NiPtTa [C2/m], +3% (001) biaxial strain | DFT-PBEsol | cell volume per atom 14.9 Å³ per atom
CaO$_6$Pb$_2$Ru [R$\bar{3}$], uniaxial [1$\bar{1}$00] strain of +3% | PBEsol+DMFT | maximum PM-phase persistent d-shell moment 1.272 Bohr magnetons | largest instantaneous d-shell moment m$_{inst}$ 2.041 Bohr magnetons
In$_2$Pd$_5$ [Cccm] | DFT-PBEsol | cell volume per atom 16.4 Å³ per atom
AlAuSe$_4$Sn [I$\bar{4}$] | MACE-MPA-0 (machine-learned potential) | bulk modulus B$_0$ 30 GPa
hexagonal diamond Si [P63/mmc] | HSEsol | calculated E$_g$ 0.91 eV; vs measured: band gap 1.2 eV (4-layer polytype, optical transmission)
K2PdHg2Cl8 [C2/m] | rVV10 | enthalpy of formation -1.20 eV per atom
β-molybdenum monoboride, uniaxial [010] strain of +0.8% | DFT-HSE06 | E(ε) − E(0) 0.845 meV per atom | uniaxial stress σ (positive in tension) 3.655 GPa
ZnIn2GeO6 [P-3m1] | rev-vdW-DF2 (remark: without LO-TO splitting) | ω$_{max}$(Γ) 641 1/cm
reidite (zirconium silicate) [I4$_1$/a], +1.5% (110) biaxial strain | DFT-HSE06 | calculated E$_g$ 5.93 eV; vs measured: unstrained ZrSiO4 (I41/amd): band gap 7.1 eV (estimate from synchrotron-excited luminescence spectra)
NiSbSe4 [C2/m] | MACE-MPA-0 (machine-learned potential) (remark: doubtful: it includes the strain energy of another functional's geometry) | enthalpy of formation -0.15 eV per atom
Co$_2$Ni$_3$Pt [P3m1] | EAM (force field) | minimum optical phonon frequency ω$_{min}$ at the Γ point (imaginary modes negative) 51.21 1/cm
Au$_2$CoCuIn$_2$ [P3m1] | PET-OMat-S (machine-learned potential) | cell volume per atom 17.1 Å³ per atom
Pb$_3$Si$_2$Sn$_5$ [Imm2], -1.5% (010) biaxial strain | DFT-r2SCAN | maximum distance from Si to its first-shell neighbors 2.721 Å | out-of-plane strain normal to (010) 1.306 %
zirconium molybdate [C2/m] | DFT-r2SCAN | conduction-band effective mass 1.01 m₀
Au$_3$Sn [Pmmn] | MACE-MPA-0 (machine-learned potential) | isotropic shear modulus μ (Hill approximation) 7.47 GPa | Hill-averaged Young's modulus 21.82 GPa | Poisson's ratio (Hill) 0.461 | aggregate compressional wave velocity V$_P$ 2.628 km s⁻¹ | speed of sound (shear waves, polycrystal) 0.707 km s⁻¹ | θ$_D$ from elastic constants 88.90 K
Zr3NiO [Cmcm], +0.5% uniaxial strain along [100] | DFT-PBEsol | cell volume per atom 15.7 Å³ per atom